Simulation summary

Ga2S3 (space group Cmc21)
functional: DD-r²SCANH with spin-orbit coupling
computed bandgap: 4.33 eV
experiment: Ga2S3 (Cc): band gap 2.8 eV

Sc6Nb3C8 (space group P-31m)
functional: PBEsol
computed bandgap: 0.00 eV

SrSc2O4 (space group Cmcm)
functional: HSE06
computed bandgap: 4.47 eV

RbKNa2Bi2Si2O7(CO3)2 (space group P-1)
functional: HSE06
computed bandgap: 5.03 eV

Rh6Pt3Sn (space group R-3m)
functional: r²SCAN
computed bandgap: 0.00 eV

MgZnPN3 (space group Cc)
functional: r²SCAN
computed bandgap: 3.72 eV

KZr6Se8 (space group P-3)
functional: r²SCAN
computed bandgap: 0.00 eV

BaC2 (space group P3121)
functional: HSE06
computed bandgap: 3.56 eV

GaAl4Sb5 (space group Cmc21)
functional: HSE06 with spin-orbit coupling
computed bandgap: 1.20 eV
experiment: Al0.8Ga0.2Sb (alloy, F-43m): band gap 1.49 eV (300 K, cast ingot, p-type 8.6e17 to 2.8e18 cm-3, optical)

Co3Ir (space group P2/m)
functional: r²SCAN
computed bandgap: 0.00 eV

tellurite (TeO2)
functional: HSE06
computed bandgap: 3.29 eV
experiment: optical gap 3.7 eV (optical absorption)

KMo6O12 (space group I4/m)
functional: HSE06
computed bandgap: 1.19 eV

Gd8AgGa7O24 (space group P21/m)
functional: HSE06
computed bandgap: 1.01 eV

CsLi2ScO3 (space group Ama2)
functional: GW (G0W0 from r²SCAN)
computed bandgap: 5.84 eV

Pt2GeSi (space group Pmn21)
functional: r²SCAN
computed bandgap: 0.00 eV

AgBi6Zr6S19Cl5 (space group P21/m)
functional: HSE06
computed bandgap: 1.68 eV